GGA-PBEsol run on stishovite (silica) (remark: without LO-TO splitting) finished: highest Γ-point phonon frequency = 926 cm-1; vs experiment: highest zone-centre phonon 966.2 cm⁻¹ (Raman)
PET-OMAD-S (machine-learned potential) run on hcp Tc [P63/mmc] (remark: without LO-TO splitting) finished: highest Γ-point phonon frequency = 192 cm-1
PET-OMAD-S (machine-learned potential) run on YAu2 [I4/mmm], on the lattice of ScAu2 (remark: without LO-TO splitting) finished: highest Γ-point phonon frequency = 222 cm-1
PET-OMAD-S (machine-learned potential) run on ZrCu2In [Fm-3m] (remark: without LO-TO splitting) finished: highest Γ-point phonon frequency = 191 cm-1
GGA-PBEsol run on marcasite-type iron diselenide, at 6 gigapascals (remark: without LO-TO splitting) finished: highest Γ-point phonon frequency = 349 cm-1
GGA-PBEsol run on B2 MgAg [Pm-3m] (remark: without LO-TO splitting) finished: highest Γ-point phonon frequency = 211 cm-1
GGA-PBE run on Li2O [Fm-3m], +1.5% shear strain between [001] and [110] (remark: without LO-TO splitting) finished: highest Γ-point phonon frequency = 526 cm-1; vs experiment: unstrained Li2O (antifluorite, Fm-3m): highest zone-centre phonon 520 cm⁻¹ (powder, Raman spectroscopy)
GGA-PBEsol run on cesium silver bismuth bromide double perovskite (remark: without LO-TO splitting) finished: highest Γ-point phonon frequency = 175 cm-1; vs experiment: highest zone-centre phonon 177 cm⁻¹ (by Raman spectroscopy, on a single crystal)